Simulation summary

Within PET-OMAD-S (machine-learned potential), PtPdSi4 (P4/mmm) is found to have a B_0 of 140 GPa. zincblende InSb was studied in DFT (r2SCAN) (remark: without LO-TO splitting), where its highest Γ-point phonon frequency equals 174 cm⁻¹. In the lab, it shows a highest zone-centre phonon of 179.5 cm⁻¹ (300 K, THz-TDS and far-FTIR reflectivity). AgI3 (R-3m) was studied in hybrid DFT (HSE06), where its enthalpy of formation equals -0.27 eV/atom. B4 ZnO was studied in DFT (r2SCAN), where its lattice parameter a equals 3.235 Å, its cell parameter along the c axis equals 5.211 Å, its density equals 5.721 g/cm^3, its avg. NN distance r_NN equals 1.970 Å and its average nearest-neighbor distance around O (CN = 4) equals 1.972 Å. Experimentally, ZnO (P63mc) has a = 3.25, c = 5.19 Å (zincite) and a density of 5.6 g/cm³ (pigment). ZrGe (Cmcm) (under biaxial strain of +3% in the (001) plane) was studied in DFT (LDA), where its atomic volume equals 18.6 Å³ per atom. AgPd (P3m1) was studied in hybrid DFT (HSE06), where its calculated VBM–CBM gap equals 0.00 eV. Within SCAN, Zr2NbTiSi4 (Pm) (remark: doubtful: it includes the strain energy of another functional's geometry) is found to have an enthalpy of formation of -0.80 eV/atom. KIrSe2 (R-3m) was studied in DFT (PBEsol), where its enthalpy of formation equals -0.63 eV/atom. YOs2Si2 (I4/mmm) was studied in DFT (LDA), where its mean density of states in a window of roughly ±0.4 eV centred on E_F equals 0.551 states/eV per atom. ordered Sn0.9Si0.1 (R3m) (under biaxial strain of +1% in the (0001) plane) was studied in DFT (LDA), where its calculated VBM–CBM gap equals 0.00 eV. Within SG4, Rb2AuF (R-3m) is found to have an atomic volume of 30.3 Å³ per atom. Within DFT (PBEsol), ordered Mg0.5Hg0.5S (P-4m2) is found to have a directionally averaged hole effective mass (harmonic mean) of 0.337 mₑ, a Hill-averaged shear modulus G_H of 16.45 GPa, a Young's modulus (Voigt–Reuss–Hill average) of 45.12 GPa, a stiffness matrix element C11 of 89.55 GPa and a stiffness matrix element C12 of 38.78 GPa. Within DFT (r2SCAN), FeGa (P6/mmm) (remark: without LO-TO splitting) is found to have a highest Γ-point phonon frequency of 327 cm⁻¹. Within DFT (PBEsol), ScCuAl2 (P4/mmm) is found to have a B_0 of 98 GPa. Within PET-OMAD-S (machine-learned potential), La2AgCd3 (P-6m2) is found to have a B_0 of 54 GPa. TiTaPtAl3 (Amm2) was studied in r2SCAN+D3(BJ)-ATM, where its atomic volume equals 15.4 Å³ per atom. Within r2SCAN+D3(BJ), InGaS2 (R3m) (-0.5% uniaxial strain along [0001]) is found to have a strain energy of 0.062 meV/atom and a uniaxial stress (+ tensile, − compressive) of -0.162 GPa. TaVCo6 (Cmmm) was studied in SevenNet-0 (machine-learned potential), where its B_0 equals 221 GPa. Within DFT (PBEsol), TaV2Si6 (C222) is found to have a lowest ω_opt(Γ) (< 0 if imaginary) of 134.9 cm⁻¹. Within DFT (PBEsol), Hf2ZrTiO8 (Cmm2) is found to have a lowest ω_opt(Γ) (< 0 if imaginary) of 73.22 cm⁻¹, an average high-frequency dielectric constant of 5.561 and a mean long-wavelength refractive index of 2.358. Within DFT (r2SCAN), IrCu5 (R32) is found to have an out-of-plane (c-axis) ρλ product of 15.24 10⁻¹⁶ Ω m². Within HSEsol+SOC, Cd3Zn4Se7 (R3m) is found to have a calculated VBM–CBM gap of 1.52 eV. BaMgZnGa2 (I-4m2) (+2% uniaxial strain along [110]) was studied in DFT (r2SCAN), where its atomic volume equals 24.0 Å³ per atom. Within DFT (PBEsol), PbGe7 (I-42m) is found to have a B_0 of 59 GPa.